Formula; Symmetry; System; measured; Method; Volume [Å³ per atom]
defect chalcopyrite ZnGa2Se4; -; (001) in-plane biaxial strain of +3%; -; DFT (PBE); 26
In2SbAs; No. 8; ordered R3m structure; -; PBE+D4; 32
intermetallic Ta2NbCo2; No. 127; -; -; DFT (PBE); 15
GeSc2SeTe3; No. 44; uniaxial strain ε = +1.5% along [001]; -; DFT (PBEsol); 27
hafnium zirconium sulfide HfZrS4; No. 119; -; -; DFT (PBEsol); 23
intermetallic CoNiCu2; No. 25; uniaxial strain ε = +1% along [001]; -; PET-OMat-S (machine-learned potential); 11
SnGe4S5; I4/mmm; -; -; DFT (PBE); 21
molybdenum vanadium sulfide MoVS4; No. 187; pressurized to 2 GPa; -; vdW-DF-cx; 17
HfGeSi4N8; No. 82; uniaxial strain ε = +1% along [001]; -; GFN1-xTB (tight binding); 11
GeSi2N4; No. 6; -; -; DFT (PBE); 11
SnSi4Ge5; No. 82; uniaxial strain ε = +0.8% along [001]; -; GFN1-xTB (tight binding); 24
NaAs2; Fd-3m; -; -; DFT (r2SCAN); 22
lutetium gallium oxide LuGaO3; No. 194; -; -; vdW-DF2; 13
gallium indium nitride GaIn2N3; No. 156; -; -; DFT (PBE); 15
lithium titanium oxide LiTiO3; No. 99; -; -; DFT (r2SCAN); 12
HgZn3Se2Te2; No. 25; uniaxial strain ε = +0.5% along [100]; -; Stillinger-Weber (force field); 27
PbSnSTe; No. 160; -; -; MACE-MPA-0 (machine-learned potential); 31
lead germanide PbGe; No. 166; -; -; DFT-LDA; 26
intermetallic MgAl2; No. 65; -; -; PET-OMat-S (machine-learned potential); 18
intermetallic TiTaRuAg; No. 216; pressurized to 2 GPa; -; optB86b-vdW; 16
cesium iodide CsI; No. 225; -; CsI (Pm-3m): volume 47.62 Å³/atom (diffraction); DFT (PBEsol); 56
intermetallic AgNiCu2Al4; No. 47; (001) in-plane biaxial strain of +1.5%; -; PET-OMat-S (machine-learned potential); 14
monoclinic Ni4B3; -; (100) in-plane biaxial strain of -1.5%; unstrained Ni4B3 (C2/c): volume 8.52 Å³/atom (diffraction); PET-OMAD-S (machine-learned potential); 8
Al2NP; No. 26; -; -; PBE+D4; 15